r2SCAN+rVV10 run on Rb3AlC8Cl6 (P1, No. 1) finished: volume = 21.9 Å³ per atom
r2SCAN run on BaZnO2 (I-42d) finished: volume = 15.7 Å³ per atom [lab value: BaZnO2 (P3121): volume 16.84 Å³/atom (diffraction)]
r2SCAN+D4 run on C3S2Cl4 (P21/m, No. 11) finished: volume = 20.7 Å³ per atom
r2SCAN run on W2RuRhB2 (Amm2) finished: volume = 11.6 Å³ per atom
r2SCAN run on Be2(BO3)(HF2) (R32, No. 155) finished: volume = 12.2 Å³ per atom
r2SCAN run on NaTl3F6 (Fm-3m, No. 225) finished: volume = 16.9 Å³ per atom
r2SCAN run on Hf5Ga3 (P63/mcm, No. 193) finished: volume = 19.5 Å³ per atom [lab value: volume 19.48 Å³/atom (diffraction)]
r2SCAN+rVV10 run on Ag2SnSe3 (Imm2) finished: volume = 27.3 Å³ per atom
r2SCAN+rVV10 run on Li2Nb3Tc3Te6 (P-6, No. 174) finished: volume = 23.5 Å³ per atom
r2SCAN run on CsIO4 (I41/a) finished: volume = 21.7 Å³ per atom [lab value: CsIO4 (Pnma): volume 21.20 Å³/atom (diffraction)]
r2SCAN run on BaMgZn4P4 (P-3m1, No. 164) finished: volume = 19.6 Å³ per atom
r2SCAN run on Rb3CuZrS4 (C2, No. 5) finished: volume = 30.8 Å³ per atom